DFT results

1. BiMnSbTe4, freestanding sheet, biaxial strain ε∥ = +3.6%: GGA-PBE valence band maximum below the vacuum level 4.8 eV
2. Mn2AlNbS6 [R3]: LAK magnetization M 0.7 μB per atom
3. Hf3La4O12 [R-3], lattice parameters set to La4Ti3O12 values: GGA-PBE avg. NN distance rNN 2.086 Å, average distance from the Hf site to its 6 nearest neighbors 2.043 Å
4. WMoSe4 [P-3m1], on the lattice of WMoS4: HSE06@PBE theoretical electronic band gap 1.0 eV [experiment: Mo0.5W0.5Se2 (monolayer, P63/mmc): optical gap 1.57 eV (monolayer, 300 K, photoluminescence)]
5. MoW [Cmmm], -0.75% (010) biaxial strain: EAM (force field) elastic strain energy 2.935 meV/atom, mean biaxial stress (tension positive) -4.003 GPa
6. MoSe6W [Cmmm]: GGA-PBE mass density 4.766 g/cm3, avg. NN distance rNN 2.466 Å, unit-cell parameter a 9.606 Å, cell parameter along the b axis 16.66 Å, c lattice constant 9.843 Å, average distance from the Se site to its 2 nearest neighbors 2.481 Å
7. Cd5SSe5Zn [Cm], ε = +2.4% along [010], all other strain components zero: r²SCAN me* 0.10 m_0
8. ScZr3 [Pm-3m], lattice parameters set to CeZr3 values: GGA-PBE compression modulus 69 GPa
9. KNi2Se2 [I4/mmm], +1.6% (001) biaxial strain: GGA-PBE volume 21 Å3/atom [experiment: unstrained KNi2Se2 (I4/mmm): volume 20.49 Å³/atom (300 K, diffraction)]
10. LaSnAlTiO6 [F-43m], +1% uniaxial strain along [111]: SCAN (remark: doubtful: the cell isn't fully relaxed) theoretical Eg^dir 2.420 eV
11. MoSn2 [P6222]: GGA-PBE theoretical Eg^dir 0.310 eV
12. rock-salt InN [Fm-3m]: revPBE (remark: doubtful: so small a gap may close between the k-points) theoretical electronic band gap 0.1 eV [experiment: InN (P63mc): band gap 0.7 eV (300 K, direct)]
13. tetragonal WO3 [P4/ncc], at 4 GPa: GGA-PBEsol (remark: without LO-TO splitting) highest-frequency Γ mode without LO–TO splitting 1073 1/cm
14. Al2LaO6Sc [Imm2]: GGA-PBEsol hole effective mass mh* harmonically averaged over directions 1.092 m_0
15. BiSbSe3, sheet, +2.25% biaxial strain in its plane: PBE0@PBE (remark: doubtful) valence band maximum below the vacuum level 6.4 eV
16. IrO3V [R3c]: SCAN (remark: not the ground state) theoretical electronic band gap 1.0 eV
17. GaO6Sc3 [R-3]: GGA-PBE mass density 4.342 g/cm3, avg. NN distance rNN 2.032 Å, unit-cell parameter a 5.299 Å, c lattice constant 28.36 Å
18. As4S3Se3, freestanding sheet: vdW-DF2 theoretical electronic band gap 0.7 eV
19. HfO4Zr [Cmmm], ε = +1.6% along [001], all other strain components zero: GGA-PBEsol avg. NN distance rNN 2.091 Å, shortest center-to-vertex distance in the O coordination polyhedron 2.080 Å, longest center-to-vertex distance in the O coordination polyhedron 2.111 Å
20. Pb3HfTi2O9 [P4/mmm]: MACE-MPA-0 (machine-learned potential) (remark: without LO-TO splitting) highest-frequency Γ mode without LO–TO splitting 767 1/cm
21. FeVO3F [Cmc21]: PBE+U magnetization M 0.0 μB per atom
22. Si3As4 [I-43d]: PET-MAD-S 1.6 (machine-learned potential) volume 21 Å3/atom
23. Ta3V4ReO20 [Pm]: r²SCAN largest single-site spin moment (m_max) 1.200 Bohr magnetons
24. MnMoO4 [Cmmm], pressurized to 5 GPa: GGA-PBE magnetization M 0.4 μB per atom
25. Mg4S3Te [P3m1]: GGA-PBEsol static dielectric constant κ 7
26. MnZn [Pm-3m]: r²SCAN (remark: doubtful) volume 14 Å3/atom [experiment: volume 14.47 Å³/atom (diffraction)]
27. CMnP [Pmm2]: revTPSS (remark: doubtful: it includes the strain energy of another functional's geometry) formation energy per atom 0.5 eV atom⁻¹
28. BaC2Cl2N2S2Sn [Pm]: GLLB-SC theoretical electronic band gap 4.1 eV
29. LiNbS3 [R3c], -3% (0001) biaxial strain: r²SCAN hole effective mass mh* harmonically averaged over directions 0.676 m_0, elastic strain energy 10.99 meV/atom, mean biaxial stress (tension positive) -3.109 GPa
30. Co2RuSi6 [Immm]: PET-OMat-S (machine-learned potential) formation energy per atom -0.4 eV atom⁻¹
31. hexagonal Fe2Ge: DFT-LDA DOS near EF (about ±0.2 eV) 1.036 states/eV per atom, spin polarisation in the vicinity of the Fermi level -43.37 %, largest single-site spin moment (m_max) 2.099 Bohr magnetons
32. spinel Ga2O4Zn [Fd-3m]: DFT-LDA volume 10 Å3/atom